When trigonal Ge2In2S5 (P-3m1, no. 164) is calculated with r²SCAN (remark: doubtful: it includes the strain energy of another functional's geometry), the formation enthalpy is -0.47 eV/atom.
We ran LDA on YSi3 (Pm-3m) and found that its formation enthalpy is -0.31 eV/atom.
When Sc4Sb3Se (Cmmm) is calculated with PET-OMAD-S (machine-learned potential) (remark: without LO-TO splitting), the top zone-centre optical mode is 257 cm-1.
When HfPtNi4 (F-43m) (+3.38% shear strain between [001] and [110]) is calculated with GGA-PBEsol, the N(E) within ~0.2 eV of EF is 1.004 states/eV per atom, the strain energy is 4.983 meV/atom and the shearing stress is 3.841 GPa.
When hexagonal TiPd7 (P-6m2, no. 187) is calculated with GGA-PBEsol, the frequency of the lowest Γ-point optical mode (negative values denote imaginary frequencies) is 21.01 cm-1.
We ran r²SCAN on orthorhombic Hg3Ag (Pmm2, no. 25) and found that its formation enthalpy is 0.08 eV/atom.
When monoclinic ordered In0.8Ga0.2P0.4Sb0.6 (C2, no. 5) is calculated with GGA-PBEsol, the theoretical energy gap is 0.00 eV.
When 8H-zinc sulfide (P63mc, no. 186) is calculated with Stillinger-Weber (force field), the V/N is 19.7 Å³/atom. In the lab, ZnS (P63mc) shows a volume of 19.71 Å³/atom (8-layer polytype, diffraction).
When orthorhombic Li5Co2S4Br (Imm2, no. 44) is calculated with PET-OMat-S (machine-learned potential), the frequency of the lowest Γ-point optical mode (negative values denote imaginary frequencies) is 56.64 cm-1.
We ran PET-OMat-S (machine-learned potential) on cubic NbFe3Te4 (P-43m, no. 215) and found that its isotropic shear modulus μ (Hill approximation) is 8.89 GPa, its polycrystalline Young's modulus (Hill) is 23.70 GPa, its elastic stiffness coefficient c11 is 34.20 GPa, its elastic stiffness coefficient c12 is 18.46 GPa, its elastic stiffness coefficient c44 is 9.64 GPa and its Poisson's ratio (Voigt–Reuss–Hill average) is 0.333.
We ran PET-MAD-S 1.6 (machine-learned potential) on trigonal bismuth selenide (P31c, no. 159) (-1% (10-10) biaxial strain) and found that its strain energy is 0.685 meV/atom and its ⟨σ∥⟩ (tension positive) is -0.393 GPa.
When ZrCrSb (Pnma) is calculated with GGA-PBEsol, the V/N is 18.7 Å³/atom.